TlY2AsSe2 (R-3m, No. 166) | r²SCAN+rVV10 | energy of formation -1.65 eV per atom
Au4P2S6 (C2) | optB86b-vdW | volume 21.0 Å³ per atom
B2 LuAu (Pm-3m, No. 221), element: H | r²SCAN | mean binding energy of H in the voids -0.02 eV per atom | swelling on filling with H 23.5 % | H atoms taken up per formula unit 2 | energy above rivals once filled with H 252 meV per atom | volume that each H atom adds 5.1 Å³
EuMgGa (Pnma, No. 62) | r²SCAN | volume 25.3 Å³ per atom
CoBO3 (P6_322, No. 182), without spin polarization | r²SCAN+U | density 4.90 g/cm³
PtPoO4 (C2/c, No. 15) | r²SCAN+rVV10 | computed least direct gap 1.09 eV
LiTa2CN2 (P-3m1) | GGA-PBE | net moment 0.00 μB per atom
Li2AlCrS4 (P-3m1) | GGA-PBE | computed least direct gap 1.48 eV
Ti2Ta5Ga3C4 (R-3m, No. 166) | r²SCAN | density 10.93 g/cm³ | energy above competing phases 33 meV/atom | states at Fermi level 0.30 per eV per atom
Co2Nb4O13 (C2/m, No. 12) | r²SCAN+U | density 4.84 g/cm³
thallium fluoride (P2_13, No. 198) | r²SCAN+rVV10 | computed band gap 3.19 eV
Al2SiO5 (P2_1/m, No. 11) | r²SCAN | volume 10.9 Å³ per atom [lab value: Al2SiO5 (P-1): volume = 9.17 Å³/atom (298 K, diffraction)]